At the PBE level, α-PbO2-type magnesium hydride (biaxial ε_∥ = -2%, (001) plane) shows a theoretical E_gap of 3.4 eV. At the HSE06@PBE level, trigonal GaSrGeH [P3m1, No. 156] (under biaxial strain of +2% in the (10-10) plane, other dimensions fixed) shows a theoretical E_gap of 0.7 eV. According to LDA, trigonal Cr2NaK3O8 (uniaxial [0001] strain of +1%) has a theoretical E_gap of 2.9 eV. At the rSCAN level, LaAlO3 [I4/mcm] shows a theoretical E_gap of 4.0 eV. Measurements on LaAlO3 (perovskite) find a band gap of 5.6 eV (d-state bandgap). At the HSE06@PBE level, InAlN2 [R-3m] shows a theoretical E_gap of 3.0 eV. When Al0.5In0.5N (alloy, wurtzite, P63mc) is measured, the optical gap is 2.56 eV (film, sputtered on sapphire, degenerate n-type 10^20-10^21 cm-3, Burstein-Moss shifted). At the PBEsol level, orthorhombic Al2Sc3N5 [Immm, No. 71] (biaxial ε_∥ = +0.5%, (001) plane) shows a theoretical E_gap of 0.5 eV. At the WC level, hexagonal cadmium telluride [P6_3mc, No. 186] shows a theoretical E_gap of 0.7 eV. Measurements on CdTe (P63mc) find a band gap of 1.47 eV (film, UV-Vis absorption). At the HSEsol level, rhombohedral Ti3Na2Cl8 [R3m, No. 160] shows a theoretical E_gap of 1.5 eV. At the LDA level, trigonal Ca2Cl3Br [P3m1, No. 156] shows a theoretical E_gap of 4.7 eV. At the AM05 level, trigonal Sn6C5Ge [P3m1, No. 156] shows a theoretical E_gap of 0.0 eV. According to HSE06, zinc-blende indium(III) phosphide has a theoretical E_gap of 1.0 eV. Experimentally, InP (F-43m) has a band gap of 1.35 eV (cubic (-43m)). According to B3LYP, orthorhombic ZnCdSeTe [Pmm2, No. 25] (biaxial ε_∥ = -1.6%, (100) plane) has a theoretical E_gap of 1.8 eV. At the LDA level, monoclinic RhMnSb6 [C2/m, No. 12] shows a theoretical E_gap of 0.0 eV. At the BLYP level, orthorhombic CdNaSb [Pnma, No. 62] (under biaxial strain of +2.4% in the (100) plane, other dimensions fixed) shows a theoretical E_gap of 0.0 eV. At the optB88-vdW level, TaNb2BiO10 [Amm2] shows a theoretical E_gap of 1.4 eV. At the r2SCAN level, rhombohedral Ga4P3As [R3m, No. 160] shows a theoretical E_gap of 1.6 eV. In experiments on GaP0.75As0.25 (alloy, F-43m), the band gap is 2.12 eV (300 K, indirect, single-crystal epitaxial film, optical measurement). According to HSE06@PBE, In2PO5 [P-1] has a theoretical E_gap of 3.3 eV. According to PBEsol, monoclinic Pd2Pt2GeSi3 [Pm, No. 6] (biaxial ε_∥ = +1%, (001) plane) has a theoretical E_gap of 0.0 eV. At the revTPSS level, rhombohedral NbTaLiNaO6 [R3, No. 146] shows a theoretical E_gap of 3.3 eV. At the revTPSS level, monoclinic Hg5CdTe6 [Pm, No. 6] shows a theoretical E_gap of 0.0 eV. According to PBE+D3(BJ), bismuthinite (bismuth(III) sulfide) [Pnma, No. 62] (under biaxial strain of +2.4% in the (001) plane, other dimensions fixed) has a theoretical E_gap of 1.3 eV. Experimentally, unstrained Bi2S3 (Pnma) has a band gap of 1.3 eV (298 K). At the HSE06 level, tetragonal BiNb [I4_1md, No. 109] (biaxial ε_∥ = +0.8%, (001) plane) (remark: doubtful: the step to a band edge, which was taken from another method's bands, may not hold here) shows a theoretical E_gap of 0.0 eV. At the revPBE level, YGaAl2N4 [P3m1] (-3% uniaxial strain along [0001]) shows a theoretical E_gap of 2.1 eV. According to r2SCAN, VCoSi [Pnma] has a theoretical E_gap of 0.0 eV.